Computed values

## Fe2O6PbZr (No. 155), same cell size and shape as PbAl2ZrO6
HSE06 hybrid DFT results
magnetization M: 1.00 μ_B/atom

## Au2BiCo10In3 (No. 47)
r2SCAN meta-GGA results
theoretical band gap E_g: 0.00 eV

## WMo3 (P2/m)
r2SCAN meta-GGA results
minimum distance from Mo to its nearest neighbors: 2.729 Å
maximum distance from Mo to its first-shell neighbors: 2.741 Å

## Ga4SeS3 (C2/m), C2/m order with 44% unlike pairs
HSE06+D3 results
V/N: 22.8 Å³/atom

## BaO7Si2Zn2 (No. 63)
rigid-ion Morse (force field) results
remark: doubtful: it relaxed to a cell whose proportions differ from the given one's by over 8%
V/N: 13.5 Å³/atom
experiment: BaO7Si2Zn2 (Cmc21): volume = 13.93 Å³/atom (diffraction)

## CSi (No. 156), +2% [1-100] uniaxial strain, lateral dimensions fixed
B1WC results
theoretical E_g^dir: 3.821 eV
optical transition energy (median): 8.514 eV
experiment: unstrained CSi (cubic, F-43m): smallest direct gap = 6.0 eV (300 K)

## Al3B4N7 (No. 160)
DFT (PBEsol) results
V/N: 7.8 Å³/atom

## AlMg2Zn (No. 194)
r2SCAN meta-GGA results
E_f: 0.04 eV/atom

## GaGeNb6 (No. 200)
HSE06 hybrid DFT results
density of states within about 0.2 eV of the Fermi energy: 0.862 states/eV per atom

## CrCu2Se4 (No. 42)
HSE06 hybrid DFT results
theoretical band gap E_g: 0.85 eV

## CdHgMgSe3 (No. 20)
r2SCAN meta-GGA results
V/N: 28.2 Å³/atom

## ordered Sn0.125Ge0.8125Si0.0625 (No. 156), applied [0001]–[11-20] shear of +3.6%
AM05 results
theoretical band gap E_g: 0.00 eV

## ErGa4Sc2 (No. 139)
MACE-MPA-0 (machine-learned potential) results
lowest zone-centre optic mode frequency (negative when imaginary): -35.01 cm^-1

## C8H4N2Se2 (P21/c)
optPBE-vdW results
harmonic average of the effective mass of holes over crystal directions: 3.599 m₀

## NTe (Cmcm), started as Cmcm
r2SCAN+rVV10 results
B_0: 41 GPa

## CaPb2SeTe2 (No. 71)
PET-OMat-S (machine-learned potential) results
E_f: -0.87 eV/atom